compound  symmetry  case  functional  result  measured
K2PtS2  Cmc21  -  TASK  theoretical min. direct gap 2.419 eV  -
tetragonal potassium azide  -  -3% uniaxial strain along [100]  evGW0@PBEsol  theoretical min. direct gap 7.539 eV  -
Y2La2O4TeSe  Amm2  +1% biaxial strain in the (001) plane  HSE06  theoretical min. direct gap 2.945 eV  -
rhombohedral tetraaluminium tricarbide  -  -  HSE06  theoretical min. direct gap 2.898 eV  -
β-trilithium antimonide  -  -  PBE0  theoretical min. direct gap 3.642 eV  Li3Sb (Fm-3m): smallest direct gap = 3.1 eV (film, optical)
ordered Mg0.25Zn0.75S0.5Te0.5  R3m  -  SCAN0  theoretical min. direct gap 2.320 eV  -
Zn5SSe4  R3m  -2.4% biaxial strain in the (11-20) plane  DD-RSH-CAM  theoretical min. direct gap 2.954 eV  ZnS0.2Se0.8 (P63mc): band gap = 2.84 eV (nanostructure, UV-vis absorption edge)
ordered Hg0.4Cd0.6S0.8Se0.2  R3m  -  mBEEF  theoretical min. direct gap 0.373 eV  -
SnAs2Se4  R-3m  -  r²SCAN  theoretical min. direct gap 0.547 eV  -
CsHS (cesium bisulfide)  P21/m  -1% biaxial strain in the (010) plane  r²SCAN  theoretical min. direct gap 3.692 eV  -
Ga4MgO7  C2/c  at 1.5 GPa  PBEsol  theoretical min. direct gap 2.681 eV  -
ordered Hg0.25Mg0.75S0.5Se0.5  Pmm2  -  HSE06  theoretical min. direct gap 2.308 eV  -
ordered Mg0.5Hg0.5S0.75Se0.25  P3m1  on the lattice of Mg2Cd2S3Se  HSE06  theoretical min. direct gap 1.183 eV  -
TaAu3SeTe3  R3m  -  GW (G₀W₀@HSE06)  theoretical min. direct gap 2.145 eV  -
ordered Al1.5In0.5S3  Cm  +3% biaxial strain in the (001) plane  LDA  theoretical min. direct gap 2.328 eV  -
Y2CN2O2  P63/mmc  +2.25% uniaxial strain along [0001]  DD-r2SCANH  theoretical min. direct gap 6.274 eV  -
ordered AlSb0.4As0.6  Cm  -  r2SCAN+D3(BJ)+SOC  theoretical min. direct gap 1.556 eV  -
ordered In0.75Ga0.25P0.75Sb0.25  R3m  -3% uniaxial strain along [1-100]  HSE06  theoretical min. direct gap 0.594 eV; elastic strain energy 7.224 meV atom⁻¹; uniaxial stress (tension positive) -2.872 GPa  -
rhombohedral germanium(II) telluride  -  -1.6% biaxial strain in the (10-10) plane  HSE06  theoretical min. direct gap 0.950 eV  -
Ag2BaSiS4  I222  -  optB88-vdW  theoretical min. direct gap 1.420 eV  Ag2BaSiS4 (I-42m): smallest direct gap = 2.7 eV (powder, diffuse reflectance)
KSrBiI6  P312  on the lattice of KCaBiI6  DD-PBE0  theoretical min. direct gap 4.418 eV  -
CaMg2H6  P4/mmm  on the lattice of SrMg2H6  EV93  theoretical min. direct gap 3.232 eV  -
half-Heusler PtTiGe  F-43m  +1.5% uniaxial strain along [110], other dimensions held  GW (G₀W₀@HSE06)  theoretical min. direct gap 2.287 eV  -
CdSc2O4  R3m  -  PBEsol0  theoretical min. direct gap 4.367 eV  -